Calculated properties

* wurtzite InP: DFT (LDA) bulk modulus B0 72 GPa [experimental value: InP (cubic, F-43m): bulk modulus = 71 GPa]
* Ta2ZrN (P4/nmm): DFT-PBEsol optical reflectivity at a wavelength of 589 nm 56.32 %, refractive index at 589 nm 2.565, refractive index at 193 nm 1.885, absorption index k at 193 nm 2.588
* In3AuPt (P2/m), 1 + 1 superlattice: WC electronic density of states near the Fermi level (within about 0.4 eV) 0.322 states/eV per atom
* sphalerite ZnSe: DD-PBE0 calculated E_gap 2.30 eV [experimental value: band gap = 2.67 eV (zincblende)]
* hcp Ag: DFT (LDA) mean atomic volume 16.3 Å^3/atom [experimental value: volume = 17.81 Å³/atom (diffraction)]
* Pb2PtYb (P4/mmm): DFT-PBEsol (remark: 4f levels left out) calculated E_gap 0.00 eV
* RuNiNb2 (Pmmm), 3 + 3 superlattice: DFT-r2SCAN mean atomic volume 14.9 Å^3/atom
* GaAlAgS3Br (Cm), 1 + 1 superlattice: r²SCANh calculated E_gap 2.69 eV